Calculated properties

DFT (r2SCAN) gives Ti$_{3}$Mn$_{3}$O (P31m) (superlattice period 1 + 1) a net spin moment of 1.2 μB per atom.
r2SCAN+rVV10 gives Zr$_{2}$Mn$_{2}$Co$_{2}$SnPb (P$\bar{4}$m2) (superlattice period 1 + 1) (remark: not the ground state; doubtful: the cells may be in different spin or electronic states, so their differences needn't come from the stated change) an enthalpy of formation of -0.1 eV atom⁻¹.
DFT (r2SCAN) predicts that TaMnO$_{2}$F$_{4}$ (P4/mmm) (superlattice period 2 + 2) (remark: not the ground state) has a D$_{calc}$ of 4.811 g/cc, an average nearest-neighbor distance of 1.895 Å, a cell length a of 3.984 Å, a cell length c of 14.96 Å, a mean Ta–neighbor distance (6 nearest neighbors) of 1.956 Å and a mean Mn–neighbor distance (6 nearest neighbors) of 1.953 Å.
mTASK predicts that Ba$_{4}$CuAuAs$_{2}$ (P4/nmm) (superlattice period 2 + 2) (remark: doubtful) has a CBM effective mass of 0.19 m0.
r2SCAN+rVV10 predicts that YNi$_{2}$B$_{2}$C (I4/mmm) has a volume per atom of 11 Å^3/atom.
PET-MAD-S 1.6 (machine-learned potential) gives TiMgGa (P6$_{3}$/mmc) a Hill-averaged shear modulus G$_{H}$ of 55.45 GPa, a VRH-averaged elastic modulus E of 136.7 GPa, an elastic stiffness coefficient c$_{11}$ of 159.3 GPa, an elastic stiffness coefficient c$_{12}$ of 60.90 GPa, an elastic stiffness coefficient c$_{13}$ of 46.13 GPa and an elastic stiffness coefficient c$_{33}$ of 145.4 GPa.
r2SCAN+D3(BJ) predicts that Ti2I5Br (Amm2) (remark: doubtful: it includes the strain energy of another functional's geometry) has an enthalpy of formation of -1.3 eV atom⁻¹.
DFT (r2SCAN) predicts that AlSb (P6$_{3}$/mmc) has a volume per atom of 23 Å^3/atom. As measured, AlSb (F-43m) has a volume of 28.86 Å³/atom (diffraction).
WC gives TaNbV4 (F-43m) (remark: doubtful: it includes the strain energy of another functional's geometry) an enthalpy of formation of -0.1 eV atom⁻¹.
DFT (r2SCAN) predicts that Sc$_{2}$Zr$_{3}$Ti$_{3}$P$_{4}$ (Pmm2) (superlattice period 1 + 1) has a volume per atom of 17 Å^3/atom.
PET-MAD-S 1.6 (machine-learned potential) gives Nb5Ag (Cmmm) a volume per atom of 18 Å^3/atom.
DFT (r2SCAN) gives Ba$_{2}$MoWO$_{8}$ (I$\bar{4}$) (superlattice period 1 + 1) (remark: doubtful) a hole effective mass m$_{h}$* harmonically averaged over directions of 3.144 m0.
PBEsol+SOC gives FeRhPt (I4mm) (remark: not the ground state) a DOS near E$_{F}$ (about ±0.4 eV) of 1.243 states/eV per atom, a maximum spin magnetic moment on a single atom of 2.590 Bohr magnetons and a largest absolute orbital contribution to an atom's magnetic moment of 0.063 Bohr magnetons.
PET-MAD-S 1.6 (machine-learned potential) gives Zr$_{2}$Nb$_{2}$AlGa (P4mm) (superlattice period 1 + 1) a highest Γ-point phonon frequency of the simulation cell of 310.6 cm^-1.
PET-OMAD-S (machine-learned potential) predicts that MgZr$_{2}$In (P4/mmm) has a bulk modulus B$_{0}$ of 82 GPa.
sX-LDA predicts that a sheet of Te2As2S (two layers, parallel, Te over As) has a calculated E$_{g}$ of 1.0 eV.
rSCAN gives WC-type TaC an enthalpy of formation of -0.3 eV atom⁻¹. Experiment gives TaC (cubic, Fm-3m) a formation enthalpy of -142.7 kJ/mol (298 K).
PET-OMat-S (machine-learned potential) predicts that Co2AlGaGe2 (P21/c) (2 + 2 superlattice) has a Hill-averaged shear modulus G$_{H}$ of 58.50 GPa, a VRH-averaged elastic modulus E of 150.0 GPa, a ν$_{H}$ of 0.282, an isotropic aggregate V$_{P}$ of 5.349 km s⁻¹, a S-wave velocity of the polycrystalline material of 2.947 km s⁻¹ and an elastic-constant Debye temperature T$_{D}$ of 398.4 K.
MS2 gives ScNi$_{4}$Au (F$\bar{4}$3m) a DOS near E$_{F}$ (about ±0.4 eV) of 0.835 states/eV per atom.
DFT-PBEsol gives BeHgGe$_{2}$As$_{4}$ (I$\bar{4}$) a volume per atom of 22 Å^3/atom.
PET-OMat-S (machine-learned potential) predicts that NdReGe (P4/nmm) has an enthalpy of formation of -0.3 eV atom⁻¹.
hybrid DFT (HSE06) gives zinc-blende GeC a volume per atom of 12 Å^3/atom.
DFT-PBEsol gives BaLaCuS$_{3}$ (P2$_{1}$/m) a CBM effective mass of 0.63 m0.
HSE12s predicts that YGe$_{2}$ (P6/mmm) has a volume per atom of 22 Å^3/atom.